DFT results

[a Pourbaix diagram (r2SCAN+rVV10, with tabulated energies of ions and oxides)] CsAu3Te3 in Pm-3n, pH: 7: Pourbaix decomposition energy at pH 7 and 1.23 V = 1.98 eV per atom, fraction of non-O, non-H atoms dissolved or released as gas at pH 7 and 1.23 V = 57 %, volume of O-bearing solid corrosion products normalized to the volume of material consumed (pH 7, 1.23 V) = 0.0
[r²SCAN] intermetallic Pm5Ag3 in I4/mcm, No. 140 (remark: 4f moments left out; the magnetic order is undecided): largest atomic magnetic moment = 0.13 μB, magnetization = 0.07 T, abs(P(EF)) = 6 %
[r²SCAN] intermetallic Sc2MgIr3 in Cmmm, No. 65: computed band-gap energy = 0.00 eV
[HSE] lanthanum indium telluride (La3InTe6) in P21212, No. 18: computed Eg (direct) = 0.79 eV, computed band gap in the presence of spin-orbit coupling = 0.52 eV